{"formula": "La2AuCu4Si3", "sg": "C222", "case": "Ge substituting for Si (5-fold site), 1 in 9", "xc": "r²SCAN", "ΔE_sub [eV]": -0.05}
{"formula": "V2WMoSi8", "sg": "P2/m", "case": "Bi incorporated on the Si sublattice (next to 1 Mo, 5 Si, 2 V and 2 W), 1 in 16", "xc": "HSE12s+SOC", "electronic density of states near the Fermi level (within about 0.4 eV) [states/eV per atom]": 0.258}
{"formula": "indium(III) chloride", "case": "isolated sheet", "xc": "GW (G0W0 from PBEsol)", "theoretical bandgap energy [eV]": 6.94}
{"formula": "Ta3VCu2", "sg": "Amm2", "xc": "PET-OMAD-S (machine-learned potential)", "shear modulus (VRH average) [GPa]": 47.00, "Hill-averaged Young's modulus [GPa]": 129.5, "maximum zone-centre phonon frequency ω_max of the modelled cell [1/cm]": 246.3, "Poisson's ratio νH in the Hill approximation": 0.377, "aggregate compressional wave velocity VP [km/s]": 4.218, "shear sound speed (polycrystalline) [km/s]": 1.872}
{"formula": "chalcopyrite CuGaS2", "sg": "I-42d", "case": "Ru substituting for Cu, 1 in 10", "xc": "RS-DDH", "theoretical width of the largest electronic gap close to EF [eV]": 1.635, "theoretical energy separation between the highest filled and lowest empty states [eV]": 1.635, "total magnetic moment per cell [μ_B]": 3, "maximum spin magnetic moment on a single atom [μ_B]": 2.040, "measured": "undoped CuGaS2 (I-42d): band gap = 2.53 eV"}
{"formula": "(110)-oriented Pd7SnP2 surface", "sg": "Fmmm", "case": "5.9 Å film", "xc": "HISS", "electronic density of states near the Fermi level (within about 0.2 eV) [states/eV per atom]": 0.297}
{"formula": "barium ruthenate", "sg": "P63mc", "xc": "LAK", "remark": "doubtful: the cells may be in different spin or electronic states, so their differences needn't come from the stated change", "electronic density of states near the Fermi level (within about 0.4 eV) [states/eV per atom]": 0.587}
{"formula": "ordered ScTe0.5Se0.5", "sg": "P-6m2", "xc": "HISS", "theoretical bandgap energy [eV]": 0.00}
{"formula": "FGT", "sg": "P63/mmc", "xc": "TM", "electronic density of states near the Fermi level (within about 0.4 eV) [states/eV per atom]": 0.620, "spin polarization near the Fermi level [%]": -5.75, "maximum spin magnetic moment on a single atom [μ_B]": 2.539, "measured": "ordered moment = 1.625 μB (for Fe, saturation moment per Fe at 0 K)"}
{"formula": "(10-10)-oriented Ni5Al surface", "sg": "P-62m", "case": "11.2 Å film", "xc": "HISS", "remark": "doubtful: it includes the strain energy of another functional's geometry", "surface energy [J m⁻²]": 1.20}
{"formula": "(100)-oriented WMo2Al8 surface", "sg": "C2/m", "case": "9.0 Å film", "xc": "HSE06", "E_vac − EF [eV]": 4.02}
{"formula": "Ba4Ga", "sg": "I4/m", "case": "neutral H interstitial, 25-atom cell", "xc": "GGA-PBEsol", "electronic density of states near the Fermi level (within about 0.4 eV) [states/eV per atom]": 1.010}
{"formula": "(100)-oriented ordered K0.2Na0.8I surface", "sg": "I4/mmm", "case": "9.3 Å film", "xc": "HSE06", "theoretical direct band gap [eV]": 4.162}
{"formula": "Co3PdNi3", "sg": "I4mm", "case": "(100) surface, 3.8 Å film", "xc": "GGA-PBEsol", "E_vac − EF [eV]": 4.55}
{"formula": "K2WO3S", "sg": "P-1", "case": "Sb incorporated on the S sublattice, 1 in 4", "xc": "HSE06", "ΔE_sub [eV]": 3.42}
{"formula": "Hf3Au5", "sg": "P4/mmm", "case": "(110) surface, 7.4 Å film", "xc": "r²SCAN", "electronic density of states near the Fermi level (within about 0.2 eV) [states/eV per atom]": 0.577}